Computed values

SevenNet-0 (machine-learned potential) run on NbMoIr₂Co₄ in C2, superlattice with 2/2 periodicity finished: E_form = -0.21 eV atom⁻¹
DFT (PBEsol) run on SrCaAgMg in P-1, 2 + 2 superlattice finished: E_form = -0.15 eV atom⁻¹
DFT (PBEsol) run on CaCe3S4 in Cmmm finished: E_form = -2.07 eV atom⁻¹
DFT (PBEsol) run on Zr₂InN in R3̄m finished: E_form = -1.21 eV atom⁻¹
DFT (PBEsol) run on CoNiFe2 in Imm2 finished: E_form = 0.05 eV atom⁻¹
BEEF-vdW run on BaGa₃Ge in I4mm (remark: doubtful: it includes the strain energy of another functional's geometry) finished: E_form = -0.40 eV atom⁻¹
MACE-MPA-0 (machine-learned potential) run on V₂Ru₃Ir₃ in R3̄m, superlattice with 2/2 periodicity finished: E_form = -0.29 eV atom⁻¹
vdW-DF run on VZnAlGa in Pmm2, 4 + 4 superlattice (remark: doubtful: it includes the strain energy of another functional's geometry) finished: E_form = -0.06 eV atom⁻¹
SCAN+rVV10 run on LaBrClI in P1̄, superlattice with 2/2 periodicity (remark: doubtful: it includes the strain energy of another functional's geometry) finished: E_form = -2.45 eV atom⁻¹
MACE-MPA-0 (machine-learned potential) run on Mg₂Ga₂S₅, two-dimensional crystal (remark: doubtful: it includes the strain energy of another functional's geometry) finished: E_form = -1.01 eV atom⁻¹
SevenNet-0 (machine-learned potential) run on chalcopyrite CuInS₂ finished: E_form = -0.49 eV atom⁻¹ [measured: formation enthalpy = -221.7 kJ/mol]
HSE06 hybrid DFT run on LaCoIn₂Bi in P4/mmm finished: E_form = -0.32 eV atom⁻¹